DFT results

Q: What does LDA give for Sn2GeSi in Pmm2 (-0.5% biaxial strain in the (001) plane)?
A: The lattice constant a is 4.171 Å, the lattice constant b is 4.224 Å, the lattice constant c is 6.057 Å, the density is 5.263 g/cm³, the mean distance to the nearest neighbour is 2.522 Å and the shortest distance from Sn to its first shell of neighbours is 2.570 Å.

Q: What does WC give for rock-salt BN?
A: The bulk modulus is 384 GPa.
Experiment gives BN (zincblende, F-43m) a bulk modulus of 401 GPa (ceramic).

Q: What does r2SCAN+rVV10 give for Ti2SSe3 in P-3m1 (25% unlike-species pairs, P-3m1 ordering)?
A: The density of states within about 0.4 eV of the Fermi level is 0.249 states/eV per atom.

Task: estimate the LDA result for Si2CO6 in C2 ((001)-plane biaxial strain: -0.5%).
Answer: lattice constant a 7.435 Å, lattice constant b 4.778 Å, lattice constant c 5.058 Å, density 3.035 g/cm³, mean distance to the nearest neighbour 1.478 Å and shortest distance from O to its first shell of neighbours 1.376 Å

Q: What does SevenNet-0 (machine-learned potential) give for Ag2Se in Cmce?
A: The elastic Debye temperature is 121.7 K.
In the lab, Ag2Se (P212121) shows a Debye temperature of 141 K (298 K).

Task: estimate the rev-vdW-DF2 result for Mo4S2SeTe5 in P3m1 (+1% [11-20] uniaxial strain) (remark: doubtful).
Answer: lattice constant c 26.93 Å

Q: What does GGA-PBEsol give for GaAlNP in Cm (-1% biaxial strain in the (010) plane) (remark: doubtful)?
A: The hole mass (harmonic mean over directions) is 0.247 m_e.

Q: What does PBE+D3 give for In4Se3S in P3m1?
A: The hole mass (harmonic mean over directions) is 0.141 m_e.

Q: What does revPBE give for a 2D sheet of MoS2?
A: The mean in-plane Young's modulus of the sheet is 120.1 N/m.

Task: estimate the HSE06@PBE result for SnSi7 in Cm.
Answer: theoretical smallest direct gap 0.889 eV

Q: What does HSE06@PBE give for SnGeO2 in P4mm?
A: The theoretical band gap is 1.1 eV.

Q: What does PET-MAD-S 1.6+D3(BJ) (machine-learned potential) give for CdHgSSe in P3m1?
A: The bulk modulus is 54 GPa.

Q: What does AM05 give for Ag3Cu3Sn2 in Pmm2?
A: The density of states within about 0.2 eV of the Fermi level is 0.267 states/eV per atom.

Q: What does GGA-PBEsol give for Li2TaNbO6 in Amm2?
A: The theoretical smallest direct gap is 3.484 eV.

Task: estimate the GGA-PBE result for In3Cu5O4 in C2 (remark: doubtful: it includes the strain energy of another functional's geometry).
Answer: energy of formation -0.4 eV per atom

Q: What does GGA-PBEsol give for MoNbCN in R3m (remark: without LO-TO splitting)?
A: The top optical phonon is 723 cm⁻¹.

Task: estimate the MACE-MPA-0 (machine-learned potential) result for MoRuNi2 in Pmmm.
Answer: shear modulus (Hill average) 99.34 GPa, Young's modulus (Hill average) 263.7 GPa, highest zone-centre vibration of the computed cell 214.8 cm⁻¹, Poisson's ratio (Hill average) 0.327, longitudinal speed of sound in a polycrystal 6.189 km/s and transverse speed of sound in a polycrystal 3.135 km/s

Task: estimate the r²SCAN result for RuCoNiSi6 in P3m1 (remark: doubtful: it includes the strain energy of another functional's geometry).
Answer: energy of formation -0.4 eV per atom

Q: What does GGA-PBE give for YAuO2 in P63/mmc (-1.5% biaxial strain in the (0001) plane) (remark: without LO-TO splitting)?
A: The top optical phonon is 659 cm⁻¹.

Q: What does GLLB-SC give for CaSnCl4 in P4/nmm (under 3 GPa)?
A: The hole mass (harmonic mean over directions) is 1.629 m_e.

Task: estimate the PBE+U result for CrMn3P4O16 in Pm.
Answer: largest spin moment on one atom 3.910 μB

Task: estimate the r2SCAN+rVV10 result for TaMoSe4 in P-6m2 (remark: doubtful: it includes the strain energy of another functional's geometry).
Answer: energy of formation -0.8 eV per atom

Q: What does GGA-PBE give for Al5NP3As in Cm?
A: The mean electron mass is 0.20 electron masses.

Task: estimate the SevenNet-0 (machine-learned potential) result for Hf2Ti3MoN6 in Cm.
Answer: lowest optical phonon at the zone centre (negative if imaginary) 80.67 cm⁻¹

Task: estimate the r2SCAN+rVV10 result for BaGa2SnO6 in R32 (remark: doubtful: it includes the strain energy of another functional's geometry).
Answer: energy of formation -2.1 eV per atom

Task: estimate the EAM (force field) result for CoPtNi6 in Fm-3m (remark: without LO-TO splitting).
Answer: top optical phonon 312 cm⁻¹

Task: estimate the r²SCAN result for Nb2VN3 in Immm (under 4.5 GPa).
Answer: density of states within about 0.2 eV of the Fermi level 0.388 states/eV per atom, spin polarisation near the Fermi level 22.61 % and largest spin moment on one atom 1.844 μB

Q: What does GW (G0W0 from PBE) give for ScInN2 in P4/mmm (+1% uniaxial strain along [110])?
A: The theoretical band gap is 0.9 eV.

Task: estimate the GGA-PBE result for GaTa in Cmmm (+3% [010] uniaxial strain) (remark: without LO-TO splitting).
Answer: top optical phonon 232 cm⁻¹

Q: What does GGA-PBEsol give for PdAuCu2Sn2 in Fmm2?
A: The theoretical band gap is 0.0 eV.

Task: estimate the HSE06@PBE result for CdZnSe2 in Cm (-2.4% biaxial (001) strain at constant perpendicular cell length).
Answer: theoretical smallest direct gap 1.925 eV
Measurements on unstrained CdZnSe2 (alloy, F-43m) find a band gap of 2.1 eV (experimental value quoted from Adachi's 2009 compilation).

Task: estimate the PBE+U result for RbK3Mn2F12 in P-4m2.
Answer: volume 17 Å³ per atom